Crystal & Symmetry & Case & Functional & Remark & Result & lab value \\
\hline
Ca2AlTaO6 & #148 & - & SevenNet-0 (machine-learned potential) & - & ΔEf -3.10 eV per atom & - \\
LiCuGa2Se3S & #8 & - & r2SCAN+D3(BJ)-ATM & doubtful & hole effective mass (harmonic mean over directions) 0.514 m_0 & - \\
Ta2ZrMoC4 & Pmmm & - & DFT-PBEsol & - & B0 318 GPa & - \\
Ga2Al2N3P & P3m1 & on the lattice of In2Al2N3P & DFT-PBEsol & - & frequency of the lowest Γ-point optical mode (negative values denote imaginary frequencies) 79.54 cm⁻¹ & - \\
NaHCl2 & #58 & - & HLE17 & - & calculated bandgap energy 7.33 eV & - \\
Ag2GeS3 & #9 & - & DFT-r2SCAN & - & calculated bandgap energy 0.88 eV & Ag2GeS3 (Cmc21): band gap = 2.04 eV (powder, UV-vis diffuse reflectance) \\
Pt3Zn & #123 & - & rev-vdW-DF2 & - & electronic density of states near the Fermi level (within about 0.2 eV) 0.967 states/eV per atom; average Fermi velocity 4.017 10⁵ m/s & - \\
Ga2In3N5 & #160 & - & DFT-r2SCAN & - & ΔEf -0.23 eV per atom & - \\
Cs2ZnSn & #63 & - & DFT-PBEsol & doubtful & average high-frequency dielectric constant 10.65; polarization-averaged long-wavelength refractive index 3.264 & - \\
AgPN2 & I-42d & - & DFT-r2SCAN & doubtful: two programs disagree under PBEsol & Tr(κL)/3 at 300 K 16.23 W/m-K; κph(300 K) perpendicular to the c axis 15.68 W/m-K; lattice contribution to the c-axis thermal conductivity at 300 K 17.32 W/m-K; average lattice thermal conductivity of the isotopically pure crystal at 300 K 16.30 W/m-K & - \\
MgCd2Te3 & #9 & - & DFT-r2SCAN & - & ΔEf -0.73 eV per atom & - \\
TiSnPtSe6 & #156 & biaxial ε∥ = +3.6%, (0001) plane & HSE06+D3(BJ) & - & calculated bandgap energy 0.00 eV & - \\
GaAl2B2N5 & #160 & biaxial ε∥ = -1.5%, (0001) plane & DFT-HSE06 & - & calculated bandgap energy 3.58 eV & - \\
HfTaNb2Ge2 & #107 & - & DFT-HSE06 & - & frequency of the lowest Γ-point optical mode (negative values denote imaginary frequencies) 81.79 cm⁻¹ & - \\
GaInSSe & #160 & with the lattice vectors of ScInSSe & DFT-PBEsol & - & average nearest-neighbor distance ⟨dNN⟩ 2.674 Å; mean bond length between the Ga site and its 6 nearest neighbours 2.578 Å & - \\
VRu2Si & #225 & - & DFT-HSE06 & not the ground state & frequency of the lowest Γ-point optical mode (negative values denote imaginary frequencies) 242.0 cm⁻¹ & - \\
NaInO2 & R3m & - & DFT-PBEsol & - & frequency of the lowest Γ-point optical mode (negative values denote imaginary frequencies) 112.7 cm⁻¹; Tr(κL)/3 at 300 K 9.434 W/m-K; κph(300 K) perpendicular to the c axis 11.66 W/m-K; average lattice thermal conductivity of the isotopically pure crystal at 300 K 9.440 W/m-K & - \\
gamma-indium(II) selenide & #160 & at 2 gigapascals & revM06 & - & calculated bandgap energy 2.52 eV & InSe (rhombohedral, R3m) at ambient pressure: band gap = 1.32 eV (indirect) \\
LaTaN2O & #46 & - & SevenNet-0 (machine-learned potential) & doubtful & frequency of the lowest Γ-point optical mode (negative values denote imaginary frequencies) 35.48 cm⁻¹ & - \\
BaSrCa2O4 & #65 & - & PBEsol+D3(BJ) & doubtful & electron effective mass 0.54 m_0 & - \\
Au4Cu & I4/mmm & - & EAM (force field) & - & C44 51.37 GPa; Poisson's ratio (Voigt–Reuss–Hill average) 0.403; vL (polycrystal) 3.333 km/s; polycrystalline transverse sound velocity 1.343 km/s; Debye temperature from elastic constants 179.9 K & - \\
In2GaN3 & #164 & at 15 gigapascals & DFT-r2SCAN & - & V/N 10.9 Å^3/atom & - \\
MnAu2Ga & #225 & with the lattice vectors of MnCu2Ga & DFT-r2SCAN & - & electronic density of states near the Fermi level (within about 0.2 eV) 0.294 states/eV per atom; average Fermi velocity 9.767 10⁵ m/s; spin polarisation near the Fermi level -16.72 %; maximum local spin moment 3.728 Bohr magnetons & - \\
nickel monogermanide & #59 & - & DFT-HSE06 & without LO-TO splitting & maximum zone-center phonon frequency (no LO-TO splitting) 282 cm⁻¹ & - \\
BaRhCoP2 & #119 & - & MS-PBEl & - & V/N 18.7 Å^3/atom & - \\
Sr3CaS4 & #65 & - & sX-LDA & - & calculated bandgap energy 2.92 eV & - \\
TaRu3Zn2 & P4/mmm & - & MACE-MPA-0 (machine-learned potential) & - & highest Γ-point phonon frequency of the simulation cell 223.5 cm⁻¹ & - \\
PbZn3Se4 & #160 & - & DFT-HSE06 & - & calculated bandgap energy 1.41 eV & - \\
ZnHg3S4 & #38 & - & N12 & without LO-TO splitting & maximum zone-center phonon frequency (no LO-TO splitting) 299 cm⁻¹ & - \\
Al2AsSb & #156 & - & DFT-PBEsol & - & arithmetic mean of the Voigt and Reuss shear moduli 31.90 GPa; Young's modulus (Voigt–Reuss–Hill average) 81.44 GPa; C11 107.0 GPa; C12 41.29 GPa; C13 31.04 GPa & - \\
Cu2Ga2STe3 & #5 & biaxial ε∥ = +2%, (001) plane & PET-MAD-S 1.6 (machine-learned potential) & - & frequency of the lowest Γ-point optical mode (negative values denote imaginary frequencies) 63.70 cm⁻¹ & - \\
ScMo5 & #123 & - & PET-MAD-S 1.6 (machine-learned potential) & - & arithmetic mean of the Voigt and Reuss shear moduli 90.61 GPa; Young's modulus (Voigt–Reuss–Hill average) 230.9 GPa; C11 327.3 GPa; C12 100.4 GPa; C13 95.83 GPa; C33 295.5 GPa & - \\